tetragonal GeO2 (space group I41/amd, tetragonal) by LDA => calculated Eg^dir 3.122 eV; vs lab value: GeO2 (rutile, P42/mnm): optical gap = 5.35 eV (direct-allowed transition)
monoclinic YScO4 (space group Cm, monoclinic), pressure: 3 GPa by HSE06 => calculated Eg^dir 5.683 eV
cubic Cs2NaAsF6 (space group Fm-3m, cubic) by r²SCAN => calculated Eg^dir 5.143 eV
tetragonal Ba4MgTe5 (space group I4/mmm, tetragonal) by HSE06 => calculated Eg^dir 1.921 eV
In3Al4P7 (space group R3m) by HSE06 => calculated Eg^dir 2.540 eV
orthorhombic ordered MgSe0.6Te0.4 (space group Imm2, orthorhombic) by TASK => calculated Eg^dir 4.004 eV
AuAlSSe (space group I212121) by HSE06 => calculated Eg^dir 1.655 eV
tetragonal Rb2Mg2H4ClF (space group I4/mmm, tetragonal) by HSE06 => calculated Eg^dir 3.093 eV
MgCdZn2Se4 (space group Amm2) by LDA => calculated Eg^dir 1.240 eV
orthorhombic BaTiS3 (space group Cmmm, orthorhombic) by r²SCAN (remark: doubtful: the gap is so narrow that the bands may be crossed or inverted) => calculated Eg^dir 0.204 eV; vs lab value: BaTiS3 (quasi-1D hexagonal, P63cm): band gap = 0.28 eV (optical absorption)
cubic CaF2 (space group Fm-3m, cubic), shear strain of +3.38% between the [001] and [110] directions by vdW-DF => calculated Eg^dir 7.308 eV; vs lab value: unstrained CaF2 (Fm-3m): smallest direct gap = 12.1 eV (far-UV reflectance)
tetragonal Cu4TiTe4 (space group I-42m, tetragonal) by HSE06 => calculated Eg^dir 1.839 eV